Computed values

At the GGA-PBEsol level, SrInF5 (P-1) shows a calculated smallest direct gap of 3.548 eV.
According to mBJ, GaInN2 (P-4m2, tetragonal) (under biaxial strain of -2% in the (100) plane) has a calculated smallest direct gap of 1.400 eV. Experiment gives In0.5Ga0.5N (alloy, wurtzite, P63mc) a band gap of 1.75 eV (film, 295 K, optical absorption).
According to SCAN0, rhombohedral BaO3Ti (at 10 GPa) has a calculated smallest direct gap of 4.434 eV. Experimentally, BaO3Ti (P4mm) at ambient pressure has a smallest direct gap of 3.05 eV (298 K, optical absorption).
At the r²SCAN level, La2LiNbO6 (P2_1/c, monoclinic) shows a calculated smallest direct gap of 4.035 eV.
According to HSE, GaRhS (Pmn2_1, orthorhombic) has a calculated smallest direct gap of 1.091 eV.
According to TASK, HgSe2Sn (P6_3mc, hexagonal) has a calculated smallest direct gap of 1.426 eV.
At the HSE level, AsBrMgSr (P4/nmm, tetragonal) (at the lattice parameters of BaMgAsBr) shows a calculated smallest direct gap of 1.937 eV.
According to GGA-PBEsol, BaFGeSc (P4/nmm, tetragonal) (under biaxial strain of -1% in the (110) plane) has a calculated smallest direct gap of 0.536 eV.
At the HSE level, Ga3InP4 (P3m1, trigonal) (under biaxial strain of -3.6% in the (10-10) plane) shows a calculated smallest direct gap of 1.232 eV, an energy relative to the unstrained cell of 32.65 meV/atom and a mean in-plane stress, positive in tension of -6.944 GPa.
According to HSE, Cd2Mg2S3Se (Pmm2) has a calculated smallest direct gap of 2.755 eV.
At the LC-ωPBE level, AlSbTeZn (R3m, rhombohedral) shows a calculated smallest direct gap of 6.385 eV.
At the DFT-LDA level, Cs2InS4Sc (P-3m1, trigonal) shows a calculated smallest direct gap of 1.854 eV.
At the HSE level, Ba3Cu2Mg2P4 (P-3m1, trigonal) shows a calculated smallest direct gap of 1.404 eV.
According to HSE06+D3, Ga2STe (P6_3mc, hexagonal) (under biaxial strain of +1.6% in the (0001) plane) has a calculated smallest direct gap of 1.449 eV, an energy relative to the unstrained cell of 4.910 meV/atom and a mean in-plane stress, positive in tension of 1.602 GPa.
At the HSE level, Al2O3 (R3m, rhombohedral) (+2.4% equibiaxial strain in (10-10), other strain components zero) shows a calculated smallest direct gap of 5.636 eV, an energy relative to the unstrained cell of 15.32 meV/atom and a mean in-plane stress, positive in tension of 11.17 GPa. Experimentally, unstrained Al2O3 (hR10, R-3c) has a band gap of 8.7 eV (ceramic, >99% purity).
At the B1WC level, Ga2GeRb2Si (P-6m2, hexagonal) shows a calculated smallest direct gap of 1.003 eV.
According to vdW-DF-cx, Ga2InN4Sc (C2/m, monoclinic) has a calculated smallest direct gap of 1.839 eV.
At the HSE level, Al3InPSb3 (R3m, rhombohedral) shows a calculated smallest direct gap of 0.971 eV and a hole mass (harmonic mean over directions) of 0.199 m_e.
According to HSE, InAlN2 (P3m1) (+1% biaxial strain in the (11-20) plane, other dimensions held) has a calculated smallest direct gap of 1.963 eV. Measurements on Al0.5In0.5N (alloy, wurtzite, P63mc) find an optical gap of 2.56 eV (film, sputtered on sapphire, degenerate n-type 10^20-10^21 cm-3, Burstein-Moss shifted).
At the DSH+SOC level, MgSe4TeZn4 (Imm2, orthorhombic) shows a calculated smallest direct gap of 2.454 eV.
According to evGW0@r²SCAN, AlGaIn2Se4 (C2, monoclinic) has a calculated smallest direct gap of 2.631 eV.
According to r²SCANh, CdO4Zn3 (P-4m2, tetragonal) (+1% [001] uniaxial strain) has a calculated smallest direct gap of 1.480 eV. Experiment gives CdO4Zn3 (alloy, P63mc) a band gap of 2.46 eV (film, near-band-edge luminescence).
According to GGA-PBEsol, H4KPt2Rb3 (P-4m2, tetragonal) (-2.4% [100] uniaxial strain) has a calculated smallest direct gap of 1.843 eV.
According to HSE, wurtzite TeZn (P6_3mc, hexagonal) (+2.4% equibiaxial strain in (0001), other strain components zero) has a calculated smallest direct gap of 2.038 eV. When TeZn (P63mc) is measured, the band gap is 2.3 eV (nanostructure, micro-photoluminescence of single nanowires at room temperature).
At the GW (G0W0 from PBEsol) level, Se3TeW2 (P3m1, trigonal) (under biaxial strain of +3% in the (0001) plane) shows a calculated smallest direct gap of 1.135 eV.
At the rev-vdW-DF2 level, Cs2S3TeY2 (P3m1, trigonal) (under biaxial strain of -1.5% in the (0001) plane) shows a calculated smallest direct gap of 1.369 eV.
According to B1WC, Cd2Hg3S8Zn3 (P3m1, trigonal) has a calculated smallest direct gap of 1.227 eV.
At the WC level, cubic O2Zn shows a calculated smallest direct gap of 2.354 eV.
At the DFT-LDA level, HNaS (Cmcm, orthorhombic) shows a calculated smallest direct gap of 2.742 eV.
At the HISS level, delafossite AlCuO2 (R-3m, rhombohedral) (under biaxial strain of +3% in the (10-10) plane) shows a calculated smallest direct gap of 4.665 eV.
At the GGA-PBEsol level, SrLiSb (P-6m2) (on the lattice of SrLiBi) shows a calculated smallest direct gap of 0.859 eV.
According to HSE, GaInN4Sc2 (P2/m, monoclinic) (+2.4% equibiaxial strain in (001), other strain components zero) has a calculated smallest direct gap of 3.017 eV.